Calculated properties

We ran DFT-r2SCAN on Nb₂CuZn₂Al (C2/m, #12) and found that its magnetic moment per atom is 0.00 μB per atom.

When a (011̄8)-oriented ScTi₂Mo₂Tc₂ surface (R3̄m, #166) is calculated with DFT-r2SCAN, the γ_surf is 2.55 J/m^2.

When β-cadmium diphosphide is calculated with r2SCAN+rVV10, the heat of formation is -0.18 eV/atom.

We ran DFT-HSE06 on CsCaGeTe₃ (P3̄1m, #162) and found that its calculated smallest direct band-gap energy Eg,dir is 2.47 eV and its bandgap calculated with spin–orbit coupling (SOC) is 2.05 eV.

We ran DFT-r2SCAN on Mn₂FeRu₅ (Amm2, #38) and found that its theoretical density is 10.47 g/cc, its energy above the lowest-energy combination of other phases is 39 meV per atom, its cohesive energy Ec is 5.34 eV/atom and its electronic DOS g(EF) is 0.67 per eV per atom.

When Ti13Ir8Sn3O3 (R-3m) is calculated with DFT-r2SCAN, the volume per atom is 15.1 A^3/atom.

We ran DFT-r2SCAN on HfZr₇Si₁₀Se₂ (Amm2, #38) and found that its heat of formation is -0.93 eV/atom.

We ran DFT-r2SCAN on Ta₅Au₆C₄ (P3̄m1, #164) and found that its heat of formation is -0.41 eV/atom.

When Cs2MgGeTe2Se2 (C2) is calculated with HSE06+D3, the calculated smallest direct band-gap energy Eg,dir is 2.54 eV, the bandgap calculated with spin–orbit coupling (SOC) is 2.35 eV, the theoretical density is 4.50 g/cc and the energy above the lowest-energy combination of other phases is 47 meV per atom.

We ran DFT-r2SCAN on Ta3Ru2P2 (P4/mmm) (remark: the magnetic order is undecided) and found that its highest magnetic moment on any atom is 0.16 μB, its saturation magnetization is 0.04 T, its absolute DOS spin polarization at EF is 14 % and its energy of the lowest non-ferromagnetic order relative to the ferromagnetic state is 2 meV per magnetic atom.

We ran DFT-r2SCAN on a (101̄1)-oriented Sc₂Co₃Al surface (P6₃/mmc, #194) and found that its γ_surf is 2.00 J/m^2.

When Y2Zn2S5 (C2/c) is calculated with DFT-r2SCAN, the theoretical density is 3.73 g/cc, the energy above the lowest-energy combination of other phases is 90 meV per atom and the cohesive energy Ec is 4.56 eV/atom.

We ran DFT-r2SCAN on Mg₄Rh₇Ge₆ (Im3̄m, #229) and found that its bulk elastic modulus is 146 GPa.

When Zn7Ge(SH)12Cl4 (C2) is calculated with DFT-r2SCAN, the r2SCAN-calculated ε_inf is 3.61.

We ran PBE0 on ZrTcC₂ (Pnma, #62) and found that its heat of formation is -0.34 eV/atom.

We ran DFT-r2SCAN on SnTa₂O₆ (P1̄, #2) and found that its theoretical density is 6.60 g/cc and its cohesive energy Ec is 6.69 eV/atom.

We ran r2SCANh on Cu₁₅Cd₈InSi₈Te₈S₂₄ (P1, #1) and found that its magnetic moment per atom is 0.00 μB per atom.

When Si₂SeS₃ (P2₁/c, #14) is calculated with DFT-r2SCAN, the magnetic moment per atom is 0.00 μB per atom.

We ran r2SCAN+rVV10 on a (0001)-oriented AcMg₃Sb₃ surface (R3̄, #148) and found that its γ_surf is 0.78 J/m^2.

When the Heᵢ defect in C49 hafnium disilicide is calculated with DFT-r2SCAN, the interstitial helium binding energy is -3.30 eV, the partial atomic volume of a single added He atom is 8.3 Å³ and the change in total cell magnetisation on addition of one helium atom is 0.00 μB.

We ran DFT-PBEsol on Sc₆GeS₅ (P6₃22, #182) and found that its heat of formation is -1.83 eV/atom.

We ran DFT-r2SCAN on a (022̄1)-oriented LaAgTi₂O₆ surface (R32, #155) and found that its γ_surf is 0.96 J/m^2.

We ran a hybrid's calculation of manganese's light (HSE06 ΔSCF on r2SCAN+U's structure, scaled to measurement) on calcium tetrafluoroborate (I4̄m2, #119) and found that its Mn²⁺ emission energy is 2.71 eV.

When LiSr₂Mg₂AlN₄ (P2₁/m, #11) is calculated with DFT-HSE06, the calculated smallest direct band-gap energy Eg,dir is 3.32 eV.